Simulation summary

Task: estimate the HSE06+D3 result for PS [C2/c] (at 1 GPa).
Answer: calculated minimum direct band gap 2.926 eV

Q: What does r²SCAN give for LaPdP [#216]?
A: The electron band mass is 0.52 m0.

Task: estimate the PBEsol result for BeCN2 [#119].
Answer: electron band mass 0.75 m0

Q: What does PBEsol+D3 give for SrGeSn2O6 [#44]?
A: The calculated electronic band gap is 0.8 eV.

Q: What does PBEsol give for In4Al4NAs7 [#160] (external pressure of 3 GPa)?
A: The average volume per atom is 23 Å³/atom.

Task: estimate the HSE06 result for Au2ZnSiS4 [Pmn21] (-2.4% biaxial strain in the (001) plane).
Answer: average volume per atom 21 Å³/atom

Task: estimate the HISS result for Mg2Pb3S3Se2 [#166] (+2% biaxial strain parallel to (10-10)).
Answer: lowest ω_opt(Γ) (< 0 if imaginary) 24.22 1/cm

Task: estimate the PBEsol result for ZrTiNSe [#187].
Answer: incompressibility 173 GPa

Q: What does HSE06 give for Li2MgGeTe4 [#82]?
A: The enthalpy of formation is -0.7 eV atom⁻¹.

Q: What does PBEsol give for ZrAuAl [#194] (+3% [11-20] uniaxial strain)?
A: The electronic DOS in a window of about ±0.2 eV centered on the Fermi energy is 0.799 states/eV per atom, the E_strain is 8.496 meV atom⁻¹ and the uniaxial stress (+ tensile, − compressive) is 5.269 GPa.

Task: estimate the r²SCAN result for SrRu2O6 [#162] (+1.5% shear, axes [1-100] and [0001]).
Answer: E_strain 0.371 meV atom⁻¹ and shear stress τ 0.583 GPa

Task: estimate the PBEsol result for GaAl3N2P2 [#156] (+3% biaxial strain parallel to (0001)).
Answer: E_strain 16.23 meV atom⁻¹ and mean biaxial stress (tension positive) 5.335 GPa

Task: estimate the vdW-DF-cx result for Pb3Sn2HgTe6 [#12] (remark: doubtful: it includes the strain energy of another functional's geometry).
Answer: enthalpy of formation -0.3 eV atom⁻¹

Q: What does LDA give for ScNi4Pb [Cmmm]?
A: The electronic DOS in a window of about ±0.2 eV centered on the Fermi energy is 0.895 states/eV per atom.

Task: estimate the HSE06 result for ScTaO4 [#65] (remark: doubtful: two programs disagree under PBEsol).
Answer: lowest ω_opt(Γ) (< 0 if imaginary) 20.45 1/cm

Q: What does PBEsol give for AgTlSe2O8 [C2/m] (remark: without LO-TO splitting)?
A: The ω_max(Γ) is 878 1/cm.

Task: estimate the HSE06 result for MgSn2GeO4 [#107].
Answer: calculated electronic band gap 2.1 eV

Task: estimate the vdW-DF-C09 result for CaPb2Br2Cl4 [#8].
Answer: average volume per atom 29 Å³/atom

Task: estimate the PET-MAD-S 1.6 (machine-learned potential) result for Ag2ZnSnSe3S [#8] (remark: without LO-TO splitting).
Answer: ω_max(Γ) 295 1/cm

As measured, PdGa (P213) has a volume of 14.68 Å³/atom (295 K, diffraction).
Q: What does AM05 give for PdGa [Pm-3m]?
A: The average volume per atom is 14 Å³/atom.

Q: What does PET-MAD-S 1.6 (machine-learned potential) give for LuSc5N6 [#164]?
A: The elastic constant C44 is 165.5 GPa, the isotropic Poisson ratio (VRH) is 0.167, the longitudinal wave velocity of the polycrystalline aggregate is 8.467 km/s, the isotropic aggregate V_S is 5.352 km/s and the elastic Debye temperature θ_D is 775.8 K.

Q: What does r²SCAN give for Ta2Si [#164] (-3% biaxial strain parallel to (10-10))?
A: The electronic DOS in a window of about ±0.2 eV centered on the Fermi energy is 0.362 states/eV per atom, the average Fermi velocity is 5.396 10⁵ m/s, the E_strain is 16.34 meV atom⁻¹ and the mean biaxial stress (tension positive) is -5.502 GPa.

Task: estimate the HSE06 result for Y2TeH4 [R-3m].
Answer: average volume per atom 14 Å³/atom

Task: estimate the r²SCAN result for Zn2Si2AsP3 [#5].
Answer: average distance from P to its 4 nearest neighbors 2.314 Å and average distance from As to its 4 nearest neighbors 2.392 Å

Task: estimate the rVV10 result for Si3GeS4Se4 [#1] (remark: doubtful).
Answer: hole eff. mass (directional harmonic avg.) 2.229 m0

Q: What does HSE06 give for LaAgCdSb2 [P3m1] (at 4 GPa)?
A: The volumetric strain is -6.117 %.

Q: What does PET-MAD-S 1.6 (machine-learned potential) give for In4AlP3As2 [#160]?
A: The incompressibility is 64 GPa.

Q: What does LDA give for K2H6PbO6 [#148] (remark: doubtful: it includes the strain energy of another functional's geometry)?
A: The enthalpy of formation is -1.5 eV atom⁻¹.

Q: What does PBEsol give for AgIn3Sb2Te2 [P-4m2] (+3% biaxial strain in the (001) plane)?
A: The E_strain is 8.344 meV atom⁻¹ and the mean biaxial stress (tension positive) is 1.299 GPa.

Task: estimate the HSE06 result for In2Al2Sb3As [#160].
Answer: electron band mass 0.06 m0

Task: estimate the r²SCAN result for RuPdZnGa [F-43m].
Answer: average volume per atom 14 Å³/atom

Experimentally, MnFeNiGa (F-43m) at ambient pressure has a saturation moment per atom of 0.8625 μB (5 K, SQUID magnetometry).
Q: What does PBEsol+SOC give for MnFeNiGa [#216] (external pressure of 10 GPa)?
A: The net magnetic moment μ is 1.0 μ_B/atom.